* BiFeO3 (bismuth iron oxide) (space group Pna2_1): r2SCAN+U maximum local moment m_max 3.76 Bohr magnetons, magnetisation μ0M 0.00 T, energetic preference for ferromagnetism over the lowest-lying alternative ordering -154.9 meV per magnetic atom [lab value: BiFeO3 (R3c): saturation magnetisation 0.0146 T (nanostructure, 300 K, weak ferromagnetism, nanocrystalline film, from hysteresis loop); BiFeO3 (rhombohedrally distorted perovskite, R3c): ordered moment 4.11 μB (single crystal, for Fe)]